Computed values

Fe4Cu3Pt2 (Imm2)
functional: DFT-PBEsol
magnetic moment: 1.26 μB per atom

Fe3Ge2 (R-3m), magnetic configuration: parallel
functional: DFT-PBEsol
magnetic moment: 0.97 μB per atom
measured: Fe1.5Ge (alloy, Ni2In type, P63/mmc): saturation moment per atom = 0.84 μB

Hf4MnCu (P4/mmm)
functional: optB86b-vdW
magnetic moment: 0.03 μB per atom

PdNi2Co2In (P3m1)
functional: PBEsol+SOC
magnetic moment: 0.62 μB per atom

CrSi (Pm-3m)
functional: r²SCAN+SOC
magnetic moment: 0.94 μB per atom

Hf2MnPt9 (P4/mmm)
functional: DFT-r2SCAN
magnetic moment: 0.41 μB per atom

Co3RuAg6Cu6 (Pm)
functional: HISS
magnetic moment: 0.50 μB per atom

YCo (P63/mmc)
functional: DFT-HSE06
magnetic moment: 0.28 μB per atom
measured: YCo (amorphous): saturation moment per atom = 0.3 μB (film, 4.2 K)

FeRhCu2 (P4/mmm)
functional: DFT-PBEsol
magnetic moment: 0.95 μB per atom

hcp elemental gadolinium (P63/mmc)
functional: DFT (LDA)
magnetic moment: 7.39 μB per atom
measured: saturation moment per atom = 7.63 μB (hcp)

MnFeSn (Pnma), (001) in-plane biaxial strain of -1.2%
functional: DFT-PBEsol
magnetic moment: 1.61 μB per atom

ZrSnMoO6 (Cm)
functional: DFT-r2SCAN
magnetic moment: 0.22 μB per atom

CoNi12Li3 (P4/mmm)
functional: PBEsol+SOC
magnetic moment: 0.50 μB per atom

Ag2FeSnS4 (Fmm2)
functional: DFT (LDA)
magnetic moment: 0.00 μB per atom

Cu3Fe2Co (Pm)
functional: mTASK
magnetic moment: 1.29 μB per atom

TaMnCo2 (P4/mmm), spins up-up-down
functional: DFT-PBEsol
magnetic moment: 0.17 μB per atom

Cu2GaMnSe4 (I-42m)
functional: DFT (LDA)
magnetic moment: 0.50 μB per atom

CrFe3Te4 (P-43m), -3% biaxial strain in the (001) plane, other dimensions held
functional: DFT-r2SCAN
magnetic moment: 1.34 μB per atom

Co2Pd2Si (Cmmm)
functional: DFT-PBEsol
magnetic moment: 0.53 μB per atom

Ce2MnIr4As3 (P-4m2)
functional: DFT-r2SCAN
remark: not the ground state; doubtful: the cell isn't fully relaxed
magnetic moment: 0.56 μB per atom

PtCo3 (Pm-3m), -2.4% biaxial strain in the (110) plane
functional: DFT-r2SCAN
magnetic moment: 1.53 μB per atom

Mg2CrTaN4 (P2/m), +1.5% [100] uniaxial strain, lateral dimensions fixed
functional: DFT-HSE06
magnetic moment: 0.00 μB per atom

MoWRu2Co4 (Amm2)
functional: DFT-PBEsol
magnetic moment: 0.04 μB per atom

NpAl2 (Fd-3m)
functional: DFT-PBEsol
magnetic moment: 1.37 μB per atom
measured: saturation moment per atom = 0.533 μB (0 K)

Ru3Co2Ni5 (R-3m)
functional: DFT-PBEsol
magnetic moment: 0.17 μB per atom

W2Ru7Co (P3m1), +2.25% shear strain between [1-100] and [0001]
functional: DFT-PBEsol
magnetic moment: 0.04 μB per atom

RuTi2O6 (P312), on the lattice of TaTi2O6
functional: HLE17
magnetic moment: 0.22 μB per atom

Mn3Ag2 (I4/mmm)
functional: DFT-r2SCAN
magnetic moment: 2.35 μB per atom

ZrNi4Sb (F-43m), +2.4% biaxial strain in the (001) plane
functional: DFT-HSE06
magnetic moment: 0.20 μB per atom

L21 MnCo2Si
functional: M06-SX
magnetic moment: 1.30 μB per atom
measured: saturation moment per atom = 1.268 μB (L2_1 full Heusler, 4 K, neutron diffraction)

USbBi (P4/nmm), (001) in-plane biaxial strain of +3.6%
functional: HISS
magnetic moment: 0.00 μB per atom

SrFeAlSe4 (P4/nbm), at 2 GPa
functional: WC
magnetic moment: 0.64 μB per atom